Ce2Ni5Zn2 (R-3m): theory against experiment

### Volume
| source | value | notes |
|---|---|---|
| DFT-r2SCAN | 14.86 Å³/atom | calculated |
| DFT-PBE | 15.26 Å³/atom | calculated |
| measured | 14.42 Å³/atom | 293 K, diffraction |